| compound | symmetry | theory | remark | result | lab value |
|---|---|---|---|---|---|
| intermetallic HfNb$_2$Au$_6$ | R$\bar{3}$m | r²SCAN | metallic, and in good metals electrons carry most of the heat | B/G 2.95; longitudinal sound velocity 3.98 km s⁻¹; shear sound velocity 1.92 km s⁻¹; mean sound speed 2.16 km s⁻¹; Θ$_D$ 247 K; theoretical minimum κ$_L$ 0.64 W/m-K | - |
| BaMnSe$_3$ (barium manganese selenide) | C2/c | r2SCAN+rVV10 | - | barium 5p occupation number per atom 6.0; occupied Ba 5p band centre relative to the VBM -13.24 eV; manganese 3d occupation number per atom 5.3; occupied Mn 3d band centre relative to the VBM -3.58 eV; selenium 4p occupation number per atom 4.8; occupied Se 4p band centre relative to the VBM -2.74 eV | - |
| intermetallic Sc$_2$Au | P$\bar{6}$2m | r²SCAN | - | imaginary dielectric function ε$_2$ (interband only) at 0.5 eV 43; imaginary dielectric function ε$_2$ (interband only) at 0.75 eV 34; imaginary dielectric function ε$_2$ (interband only) at 1 eV 37; imaginary dielectric function ε$_2$ (interband only) at 1.25 eV 31; imaginary dielectric function ε$_2$ (interband only) at 1.5 eV 24; imaginary dielectric function ε$_2$ (interband only) at 2 eV 11 | - |
| bismuth telluride iodide | P6$_3$mc | r2SCAN + spin-orbit coupling | - | SOC-corrected r2SCAN band gap 0.35 eV | BiTeI (trigonal polar layered, P3m1): band gap = 0.36 eV (optical spectroscopy) |